PET-OMat-S+D3(BJ) (machine-learned potential) run on SnTiS4 in P-3m1, no. 164 finished: average volume per atom = 20.5 Å3/atom
PET-OMat-S (machine-learned potential) run on MoHfP2 in Imm2, no. 44 finished: average volume per atom = 16.2 Å3/atom
DFT (PBE) run on Pb2Ba8AsP in Amm2, no. 38 finished: average volume per atom = 42.7 Å3/atom
DFT (PBEsol) run on Y3TaO7 in Cmcm, at 8 GPa finished: average volume per atom = 12.4 Å3/atom; vs expt.: Y3TaO7 (C2221) at ambient pressure: volume = 13.17 Å³/atom (diffraction)
DFT (PBEsol) run on CdHgTe2 in P3m1 finished: average volume per atom = 34.5 Å3/atom
CHGNet 0.3.0 (machine-learned potential) run on Ta2NbO6 in P-3m1, no. 164, (0001) biaxial strain, ε = -1.2% finished: average volume per atom = 10.5 Å3/atom
r2SCAN+D3(BJ) run on Mo2SeTe3 in Pm, no. 6, (001) biaxial strain, ε = +2% finished: average volume per atom = 24.8 Å3/atom
DFT (PBEsol) run on Mn2FeNi3 in Pmmm, -1% uniaxial strain along [100] finished: average volume per atom = 10.5 Å3/atom
DFT (PBE) run on Ge3HfO8 in Immm finished: average volume per atom = 10.7 Å3/atom
DFT (PBEsol) run on BaCu2PAs in I4mm finished: average volume per atom = 19.3 Å3/atom
PET-MAD-S 1.6 (machine-learned potential) run on In4NPAs2 in Cm, no. 8, (001) biaxial strain, ε = +2% finished: average volume per atom = 24.4 Å3/atom
PET-OMat-S (machine-learned potential) run on Co4NiSi10 in C2/m, -0.8% uniaxial strain along [001] finished: average volume per atom = 12.8 Å3/atom
DFT (PBE) run on Ni3CoTi4Si4 in Pm, no. 6, (001) biaxial strain, ε = +1% finished: average volume per atom = 13.3 Å3/atom
MEAM (force field) run on Ni8CoFe2Mn in P4/mmm, no. 123, uniaxial strain ∥ [001]: -4.5% finished: average volume per atom = 11.1 Å3/atom
DFT (PBEsol) run on ZrTiN2 in P-6m2, no. 187 finished: average volume per atom = 10.6 Å3/atom
DFT (PBE) run on Ti in Im-3m finished: average volume per atom = 17.3 Å3/atom; vs expt.: volume = 17.68 Å³/atom (298 K, diffraction)